Q: What does SCAN give for Ti7Nb3Si6 (P-62m)?
A: The average DOS within approximately ±0.4 eV of the Fermi level is 0.787 states/eV per atom.

Task: estimate the DFT-LDA result for CuSbPCl (P3m1).
Answer: V/N 20.1 Å³/atom

Q: What does HSE06@PBE give for InGa3P2As2 (010) (Cm) (6.0 Å thick layer)?
A: The E_vac − E_VBM is 5.52 eV.

Task: estimate the r2SCAN+D3(BJ) result for a sheet of beta-GaSe (P63/mmc) (1 layer).
Answer: calculated bandgap energy 2.60 eV
In experiments on GaSe (P63/mmc), the band gap is 3.5 eV (film, doped, 1 layer, 77 K, scanning tunnelling spectroscopy).

Q: What does DFT (r2SCAN) give for WTi3Si3Ge (Pm)?
A: The unit-cell parameter a is 4.893 Å, the unit-cell edge length b is 3.018 Å, the lattice constant c is 8.146 Å and the lattice angle β of the conventional cell is 90.16 °.

Q: What does PET-MAD-S 1.6 (machine-learned potential) give for ordered Cd0.25Hg0.75Te (P-43m)?
A: The V/N is 35.5 Å³/atom.

Q: What does DFT (r2SCAN) give for AgGaTe2 (I-42d)?
A: The unit-cell parameter a is 6.355 Å, the lattice constant c is 12.14 Å, the volumetric mass density is 5.863 g/cm^3, the mean nearest-neighbour distance is 2.678 Å and the average distance d_avg from Ga to the 4 nearest atoms is 2.643 Å.
Measurements on it find a = 6.29 Å (chalcopyrite, X-ray diffraction) and a density of 6.05 g/cm³ (chalcopyrite, X-ray).

Q: What does DFT (PBEsol) give for neutral zirconium on the silicon site (ZrSi) in ZrSiC2 (R3m) (supercell size: 28 atoms, reference: pure elements)?
A: The defect formation enthalpy ΔHf is -0.36 eV.

Q: What does DFT (PBEsol) give for PdRu3 (111) (Pm-3m) (17.5 Å thick layer)?
A: The average DOS within approximately ±0.2 eV of the Fermi level is 1.233 states/eV per atom.

Q: What does HSE06@PBE give for zinc-blende BeS (110) (20.7 Å thick layer)?
A: The conduction band minimum below the vacuum level is 3.22 eV.

Task: estimate the HSE06+D3(BJ) result for the (11-20) surface of TlAlPAs (P3m1) (4.1 Å film).
Answer: calculated bandgap energy 2.36 eV

Q: What does DFT (PBEsol) give for a germanium atom occupying an aluminum lattice site (GeAl) (site 2 of 3) in In2Ga3Al3N8 (Pm) (sublattice concentration 1/6)?
A: The energy of substitution is 3.51 eV.